First-principles data

α-PbO2-type GeO2 [Pbcn], Pt(Ge), 1/16 substitution by hybrid DFT (HSE06) → computed widest gap near the Fermi level 3.579 eV, computed gap between filled and empty levels 3.579 eV [experimental value: undoped GeO2 (rutile, P42/mnm): band gap 4.6 eV (single crystal, spectroscopic ellipsometry)]
TeSe2, Vac(Se) (q = 0) in a sheet, 36-site supercell by HSE12 (remark: doubtful: the cells may differ in a second way, such as a distortion that only some of them made, so their differences needn't come from the stated change) → ionization potential 5.89 eV
YO2 [C2/m], (010) surface, 3.7 Å film by hybrid DFT (HSE06) → mean distance to the nearest neighbour 1.885 Å, distance between the film's outermost nuclei 1.989 Å, shortest distance between two atoms 1.454 Å
hexagonal Sr3IrN3 [P63/m], Vac(Sr) (q = 0), 28-site supercell, all Δμ = 0 relative to the elemental phases by MACE-MPA-0 (machine-learned potential) → formation energy 1.93 eV
tetragonal Sc3RhAu2 [P4/mmm] by WC → density of states within about 0.4 eV of the Fermi level 0.733 states/eV per atom
Sr2CuO2At [R-3m], Ni substituting for Cu, 1 in 4 by v2-sregTM → net spin moment of the cell 1.006 μB, largest spin moment on one atom 0.810 μB
trigonal MgYPt2Si2(11-20) slab [P-3m1], thickness t = 10.5 Å by DFT (r2SCAN) → surface energy 1.49 J/m²
trigonal HfTa2Nb3C6 [P3m1], Vac(Ta) (q = 0) (site 1 of 2), 48-site supercell by DFT (PBEsol) → density of states within about 0.4 eV of the Fermi level 0.307 states/eV per atom
Ag2In [Pnma], (010) surface, 4.2 Å film by HISS (remark: doubtful) → density of states within about 0.2 eV of the Fermi level 0.249 states/eV per atom
rhombohedral Mg2Pd4AuBi [R-3m], Vac(Au) (q = 0), 32-site supercell, all Δμ = 0 relative to the elemental phases by vdW-DF-cx (remark: doubtful: it includes the strain energy of another functional's geometry) → formation energy 1.92 eV
BaSi4O9 [P-6c2], Se substituting for O (3-fold site), 1 in 18 by DFT (PBEsol) → substitution energy 4.83 eV
orthorhombic HfW2TiO8(001) slab [Immm], thickness t = 3.4 Å by DFT (PBEsol) → surface energy 1.37 J/m²
monoclinic Bi5SbS2Te7 [Cm], sheet, number of layers: 1 by DFT-LDA → ionization potential 5.58 eV
PtNi3Al6 [P3m1], (11-20) surface, 8.1 Å film by hybrid DFT (HSE06) → computed band gap 0.00 eV
tetragonal Y5NiAu4(101) slab [P4/mmm], thickness t = 3.4 Å by DFT (r2SCAN) → work function 3.50 eV
trigonal Hf2ZrSn2Se10 [P-3m1], Vac(Se) (q = 0) (site 4 of 5), 45-site supercell by r2SCAN+rVV10 (remark: doubtful: the moment doesn't fit the electron count, so bands are partly filled on this k-mesh) → net spin moment of the cell 1.857 μB, largest spin moment on one atom 0.343 μB